Within PET-OMat-S (machine-learned potential), tetragonal SrTiO$_3$ [No. 140] (+1.5% biaxial strain in the (001) plane) (remark: without LO-TO splitting) is found to have a maximum zone-center phonon frequency (no LO-TO splitting) of 782 cm⁻¹. As measured, unstrained SrTiO3 (cubic perovskite, Pm-3m) has a highest zone-centre phonon of 544 cm⁻¹ (single crystal, 300 K, infrared ellipsometry).
Within non-SCC DFTB (tight binding), high quartz (SiO$_2$) (-3.6% biaxial strain in the (11-20) plane) is found to have a V/N of 12.6 Å^3/atom. Experimentally, unstrained SiO2 (P6222) has a volume of 13.23 Å³/atom (diffraction).